DFT (PBEsol) predicts that Sr2CaAl (P4mm) (remark: without LO-TO splitting) has a highest zone-center phonon frequency of 200 cm-1.

PET-OMat-S (machine-learned potential) gives MoRuIrO6 (molybdenum ruthenium iridium oxide) (#156) (ε_biax = +0.5% in the (0001) plane) (remark: without LO-TO splitting) a highest zone-center phonon frequency of 595 cm-1.

Experimentally, CaO (Fm-3m) has a highest zone-centre phonon of 295 cm⁻¹ (infrared dielectric response). DFT-LDA gives rock-salt CaO (Fm-3m) (remark: without LO-TO splitting) a highest zone-center phonon frequency of 291 cm-1.

r2SCAN meta-GGA gives intermetallic AlCdPt2In2 (#115) (same cell size and shape as MgCdPt2In2) (remark: without LO-TO splitting) a highest zone-center phonon frequency of 216 cm-1.

Stillinger-Weber (force field) predicts that Cd2STe (#31) (at 1.5 GPa) (remark: without LO-TO splitting) has a highest zone-center phonon frequency of 367 cm-1.

r2SCAN meta-GGA gives Ta2Si3C4Ge (#119) (ε_biax = -3% in the (110) plane) (remark: without LO-TO splitting) a highest zone-center phonon frequency of 758 cm-1.

MACE-MPA-0 (machine-learned potential) gives AlYO2S (#99) (remark: without LO-TO splitting) a highest zone-center phonon frequency of 601 cm-1.

r2SCAN meta-GGA gives Be5HgS3Se3 (#156) (remark: without LO-TO splitting) a highest zone-center phonon frequency of 629 cm-1.

SevenNet-l3i5 (machine-learned potential) predicts that intermetallic LaNiBi2 (#129) (remark: without LO-TO splitting) has a highest zone-center phonon frequency of 126 cm-1.

HSE06 hybrid DFT predicts that WCo2B4 (tungsten cobalt boride) (#71) (remark: without LO-TO splitting) has a highest zone-center phonon frequency of 845 cm-1.

DFT (PBEsol) predicts that TaNbMoSi6 (tantalum niobium molybdenum silicide) (#3) (remark: without LO-TO splitting) has a highest zone-center phonon frequency of 421 cm-1.

DFT-LDA gives HfAgZn2 (Fm-3m) (remark: without LO-TO splitting) a highest zone-center phonon frequency of 206 cm-1.

DFT (PBEsol) predicts that LuScSe2 (lutetium scandium selenide) (#123) (remark: without LO-TO splitting) has a highest zone-center phonon frequency of 226 cm-1.

MACE-MPA-0 (machine-learned potential) predicts that intermetallic Ti3HfZn4 (#123) (remark: without LO-TO splitting) has a highest zone-center phonon frequency of 227 cm-1.

r2SCAN meta-GGA predicts that Mg3HgZn4Te8 (P3m1) (remark: without LO-TO splitting) has a highest zone-center phonon frequency of 288 cm-1.

r2SCAN meta-GGA gives Cs2TlPO4 (Imm2) (remark: without LO-TO splitting) a highest zone-center phonon frequency of 1020 cm-1.

PET-MAD-S 1.6 (machine-learned potential) gives FrPtF6 (francium platinum fluoride) (#166) (remark: doubtful: it relaxed to a cell whose proportions differ from the given one's by over 8%; without LO-TO splitting) a highest zone-center phonon frequency of 629 cm-1.

SevenNet-l3i5 (machine-learned potential) gives Hg5SSeTe3 (#160) (under uniaxial strain of +2% in the [0001] direction) (remark: without LO-TO splitting) a highest zone-center phonon frequency of 218 cm-1.

r2SCAN meta-GGA predicts that Ca2SrI6 (P-62m) (remark: without LO-TO splitting) has a highest zone-center phonon frequency of 143 cm-1.

DFT (PBEsol) gives Ge3Si3C2 (R3m) (remark: without LO-TO splitting) a highest zone-center phonon frequency of 664 cm-1.

rVV10 gives 1T-MnSe2 (#164) (+2.25% biaxial strain parallel to (0001), zero out-of-plane strain) (remark: without LO-TO splitting) a highest zone-center phonon frequency of 257 cm-1.

DFT (PBEsol) predicts that Sc3InN4 (Pm-3m) (at 1.5 GPa) (remark: without LO-TO splitting) has a highest zone-center phonon frequency of 536 cm-1.

DFT (PBEsol) predicts that KIrTe2 (P-3m1) (remark: without LO-TO splitting) has a highest zone-center phonon frequency of 184 cm-1.

PET-OMat-S (machine-learned potential) gives In3AuAs2Te2 (#115) (at 8 GPa) (remark: without LO-TO splitting) a highest zone-center phonon frequency of 242 cm-1.

r2SCAN meta-GGA gives Be2ZnHgS4 (beryllium zinc mercury sulfide) (#111) (ε_biax = +0.5% in the (001) plane) (remark: without LO-TO splitting) a highest zone-center phonon frequency of 532 cm-1.

r2SCAN meta-GGA predicts that SnGe (tin germanide) (#25) (remark: without LO-TO splitting) has a highest zone-center phonon frequency of 242 cm-1.

PET-OMat-S (machine-learned potential) gives TaCu2In (Fm-3m) (+3% biaxial strain in the (110) plane, other dimensions held) (remark: without LO-TO splitting) a highest zone-center phonon frequency of 164 cm-1.

DFT (PBEsol) gives scheelite-type HfGeO4 (under uniaxial strain of +2.4% in the [100] direction) (remark: without LO-TO splitting) a highest zone-center phonon frequency of 760 cm-1.

r2SCAN meta-GGA gives intermetallic Y2PdAg (#123) (remark: without LO-TO splitting) a highest zone-center phonon frequency of 173 cm-1.

DFT (PBEsol) gives MgBiO3 (R-3) (remark: without LO-TO splitting) a highest zone-center phonon frequency of 551 cm-1.

r2SCAN meta-GGA predicts that Fe2YGeSi (#107) (remark: doubtful: it relaxed to a cell whose proportions differ from the given one's by over 8%; without LO-TO splitting) has a highest zone-center phonon frequency of 376 cm-1.

DFT (PBEsol) gives SrBi2O6 (strontium bismuth oxide) (#162) (ε_biax = +1.5% in the (10-10) plane) (remark: without LO-TO splitting) a highest zone-center phonon frequency of 552 cm-1.